DFT results

According to r²SCAN, YbCrMnP2 (I-4m2) has an atomic volume of 17 Å3/atom. At the r²SCAN level, InZrCo2 (Fm-3m) shows an atomic volume of 16 Å3/atom. At the r²SCAN level, AgAu2Zn8 (Immm) shows an atomic volume of 16 Å3/atom. According to r²SCAN, ZnIr2Mg3Y3 (P-62m) has an atomic volume of 21 Å3/atom. According to r²SCAN+rVV10, Bi3Pd4Sr2Sb (P-4m2) has an atomic volume of 25 Å3/atom. According to r²SCAN, V2Be2O7 (C2/c) has an atomic volume of 12 Å3/atom. At the r²SCAN+rVV10 level, C6H7Br2N (P21/c) shows an atomic volume of 12 Å3/atom. Experimentally, it has a volume of 12.32 Å³/atom (133 K, diffraction). At the r²SCAN+rVV10 level, PbK6I8 (Fm-3m) shows an atomic volume of 45 Å3/atom. At the r²SCAN level, HfTiTa14 (Cmmm) shows an atomic volume of 18 Å3/atom. At the r²SCAN level, ScOF (Fddd) shows an atomic volume of 12 Å3/atom. In experiments on ScOF (P21/c), the volume is 11.46 Å³/atom (diffraction). According to r²SCAN+U, V3Sr2O9 (P21/c) has an atomic volume of 13 Å3/atom. According to r²SCAN, BaRhIn3Sn (Pmma) has an atomic volume of 26 Å3/atom. At the r²SCAN+U level, MnCmTeO6 (C2/c) shows an atomic volume of 13 Å3/atom. At the r²SCAN level, Sc6GeSi2S3 (C2/m) shows an atomic volume of 19 Å3/atom. At the r²SCAN level, ordered Hf0.5Zr0.5Pt3 (P4/mmm) shows an atomic volume of 16 Å3/atom. At the r²SCAN level, La2B5 (C2/c) shows an atomic volume of 14 Å3/atom. According to r²SCAN+rVV10, CdPb2O2ICl (Cm) has an atomic volume of 24 Å3/atom. At the r²SCAN+rVV10 level, Ba2HI2F (P-4m2) shows an atomic volume of 28 Å3/atom. At the r²SCAN+rVV10 level, C16H18O2S (P21) shows an atomic volume of 9 Å3/atom. According to r²SCAN, Ti3AsSe3 (P63/m) has an atomic volume of 22 Å3/atom. At the r²SCAN level, Co2SrSi (P63/mmc) shows an atomic volume of 19 Å3/atom. According to r²SCAN, Cu2SrP2 (I4/mmm) has an atomic volume of 17 Å3/atom. According to r²SCAN, RhNiRbS3 (P21/m) has an atomic volume of 21 Å3/atom. According to r²SCAN+rVV10, TlCsSiS3 (P-1) has an atomic volume of 29 Å3/atom.